Simulation summary

KAg2SbBr8 (space group P-1) by r2SCAN+rVV10 → ΔH_f -0.67 eV/atom
Bi₃Y₆SbSe₂ (space group C2/m) by r2SCAN+rVV10 → centroid of the occupied Sb 5s PDOS (E_F = 0) -10.05 eV, 5p orbital population per Sb atom (occupied states) 3.9, centroid of the occupied Sb 5p PDOS (E_F = 0) -3.13 eV, 4p orbital population per Se atom (occupied states) 4.7, centroid of the occupied Se 4p PDOS (E_F = 0) -4.96 eV
Pb₃RaO₄ (space group P6̄2c) by r2SCAN → calculated E_g (direct) 2.42 eV, calculated E_g (with SOC) 2.35 eV
PaLi₂Br₆ (space group P3̄1c) by r2SCAN+rVV10 → protactinium site moment 0.97 μB
RbAgHfSeS2 (space group P21/m) by HSE06 → calculated E_g (direct) 1.89 eV, calculated E_g (with SOC) 1.79 eV, calculated smallest direct gap including spin–orbit coupling (SOC) 1.88 eV
CaAg2GeSe4 (space group Pmn21) by r2SCAN with spin–orbit coupling → spin-orbit-induced spin splitting in the valence band 0.00 meV, linear spin-splitting coefficient for holes 0.10 eV Å, spin-splitting energy ΔE (CB) 0.00 meV, spin-splitting strength α in the conduction band 0.05 eV Å
ScFe2Si2 (space group I4/mmm) by r2SCAN → ε_1 at 633 nm 0.74, ε″(633 nm) 17
ThNi2Sn2 (space group P4/nmm) by r2SCAN → ΔH_f -0.53 eV/atom
orthorhombic VCrO₄ by r2SCAN+U → largest local spin moment inside an integration sphere 2.38 μB, average spin splitting within 1 eV below the valence band maximum 0.021 eV, average spin splitting in the lowest 1 eV of unoccupied states 0.039 eV, stabilization energy of the best altermagnetic state over the best competing magnetic state 2.2 meV per magnetic atom; vs observed: ordered moment 2.1 μB (powder, for Cr, 4.2 K, low-resolution neutron diffraction)
SnPt₆Pd (space group P4/mmm) by r2SCAN → N(E_F) including spin-orbit coupling 0.85 per eV per atom
MoO₈P₂ (space group Pnma) by r2SCAN shifted to the HSE06 gap → calculated absorption onset relative to the band gap 0.01 eV, absorption threshold for vertical transitions at α = 10 μm⁻¹ 2.32 eV, α_direct at λ = 589 nm 0.00 per μm, ideal PCE at 0.5 μm absorber thickness (direct transitions only) 16.1 %
Ca2AgZnF8 (space group P-1) by r2SCAN → Curie-Weiss temperature θ_CW 4.0 K
Zn₃MgLa₂ (space group P3̄m1) by r2SCAN → shortest La–Zn bond length 3.00 Å, shortest Mg–Zn bond length 3.08 Å
ScZn₂BiO₆ (space group R3) by r2SCAN → bulk modulus 167 GPa
beta-Cs₂SO₄ by r2SCAN → m*_h,a 5.5 m_0, m_h* along b 17 m_0
Al₄Ga₃ZnBa₂ (space group P4̄m2) by r2SCAN → absorptive part ε_2 of the interband dielectric function averaged from 800 to 2500 nm 29